Computed values

We ran hybrid DFT (HSE06) on WBi2O6 (No. 12) and found that its calculated VBM–CBM gap is 3.20 eV.
When CrNb4Sb4 (No. 87) is calculated with DFT (r2SCAN), the mean atomic volume is 21.0 A^3/atom.
When Ir4Si3As2Te3 (No. 5) is calculated with r2SCAN+rVV10, the calculated VBM–CBM gap is 0.82 eV.
As measured, Si3N4 (amorphous) has a band gap of 5.0 eV (approximate value). When beta-Si3N4 (No. 176) is calculated with hybrid DFT (HSE06), the calculated VBM–CBM gap is 5.78 eV.
We ran r2SCAN+rVV10 on Sn5Se6 (No. 12) and found that its magnetization M is 0.00 Bohr magnetons per atom.
When wadeite-type TiRb2Si3O9 is calculated with hybrid DFT (HSE06), the magnetization M is 0.00 Bohr magnetons per atom.
We ran hybrid DFT (HSE06) on Cu2NaSbSe4 (No. 121) and found that its mean atomic volume is 25.6 A^3/atom.
Measurements on SnKF3 (P-1) find a volume of 19.00 Å³/atom (293 K, diffraction). When SnKF3 (No. 2) is calculated with r2SCAN+rVV10, the mean atomic volume is 17.9 A^3/atom.